Computed values

Task: estimate the DFT (r2SCAN) result for PtNiCuAl3 [P3m1, trigonal] (under uniaxial strain of +2.4% in the [1-100] direction).
Answer: average strain perpendicular to the loading direction -0.820 %

Q: What does SevenNet-l3i5 (machine-learned potential) give for SrRhF6 [R-3, rhombohedral]?
A: The Voigt–Reuss–Hill shear modulus is 11.20 GPa, the E_VRH is 26.83 GPa, the elastic constant C11 is 24.68 GPa, the elastic constant C12 is 0.73 GPa, the elastic constant C13 is 14.60 GPa and the elastic constant C33 is 43.61 GPa.

Q: What does DFT (PBEsol) give for ScInZr2O4 [Cmmm, orthorhombic]?
A: The formation energy per atom is -2.3 eV/atom.

Q: What does HSE06+D3(BJ) give for Sn2SiS3Se3 [P3m1] (on the lattice of Sn2GeS3Se3) (remark: without LO-TO splitting)?
A: The maximum zone-center phonon frequency (no LO-TO splitting) is 469 1/cm.

Task: estimate the DFT (r2SCAN) result for Al3InAs4 [P-43m, cubic] (1.5 GPa).
Answer: mean atomic volume 24 Å^3/atom

Q: What does DD-PBE0 give for Cs3Au3P2 [R-3m, rhombohedral] (under uniaxial strain of +1.5% in the [11-20] direction)?
A: The calculated direct band gap is 2.046 eV.

Task: estimate the DFT (PBEsol) result for MgAu2SiSe4 [Pmn21, orthorhombic] (remark: without LO-TO splitting).
Answer: maximum zone-center phonon frequency (no LO-TO splitting) 420 1/cm

Q: What does rSCAN give for Au4In7Pd [P-43m, cubic] (remark: doubtful: the cell and its end members may not have kept one structure)?
A: The excess enthalpy over a mechanical mixture of Fm-3m AuIn2 and Fm-3m AuPd2 is -42.43 meV atom⁻¹.

Q: What does DFT (r2SCAN) give for In5Ga [C2/m, monoclinic]?
A: The minimum optical phonon frequency ω_min at the Γ point (imaginary modes negative) is 10.63 1/cm.

Experiment gives Bi2Se3 (R-3m) a bulk modulus of 32.9 GPa (powder, equation-of-state fit).
Q: What does DFT (PBEsol) give for bismuth(III) selenide [R-3c, rhombohedral]?
A: The bulk elastic modulus is 49 GPa.

Q: What does SevenNet-l3i5 (machine-learned potential) give for Cu2InN [R-3m, rhombohedral] (remark: without LO-TO splitting)?
A: The maximum zone-center phonon frequency (no LO-TO splitting) is 297 1/cm.

Q: What does DFT-LDA give for Y6AlGaC2 [Fm-3m, cubic]?
A: The formation energy per atom is -0.5 eV/atom.